First-principles data

According to PBE, K2Sn2Se5 in C2/c (remark: doubtful) has a directionally averaged hole effective mass (harmonic mean) of 0.819 m_e. According to optB88-vdW, In2AlAs3 in I-4m2 has an atomic volume of 27.2 Å3/atom. At the WC level, ordered PdSi0.25Ge0.75 in I4mm shows a computed band gap E_g of 0.00 eV. At the LDA level, CoNi4Si10 in R-3m (+2% uniaxial strain along [0001]) shows a computed band gap E_g of 0.00 eV. According to LDA, MnFePtNi5 in Amm2 has a N(E) within ~0.4 eV of E_F of 0.978 states/eV per atom, a spin polarization near E_F of -16.16 % and a highest spin magnetic moment among all atomic sites of 3.188 μB. According to PBEsol, an atomically thin sheet of KBr has an electron affinity of 1.53 eV. According to PBEsol, an atomically thin sheet of HgBiSe2S has a ⟨d_NN⟩ of 2.434 Å, a thickness d from the bottommost to the topmost atom of 4.224 Å, a unit-cell edge length a of 5.772 Å, a lattice parameter b of 7.728 Å and a mean distance d_avg of the 4 nearest atoms from the Bi site of 2.926 Å. At the SevenNet-0 (machine-learned potential) level, PdCl2 in Pnnm (remark: doubtful: it relaxed to a cell whose proportions differ from the given one's by over 8%) shows an atomic volume of 34.0 Å3/atom. Measurements on it find a volume of 23.33 Å³/atom (diffraction). According to PBEsol, Mo4PtNi3 in P4/mmm has a N(E) within ~0.2 eV of E_F of 0.890 states/eV per atom. At the HSE03 level, LuInO3 in C2/m shows a computed minimum vertical band gap of 3.988 eV. At the HSEsol level, Zn2SnHfO6 in R3 shows a computed band gap E_g of 4.16 eV. At the PBE level, SnGa in P63mc shows an E_form of 0.15 eV/atom.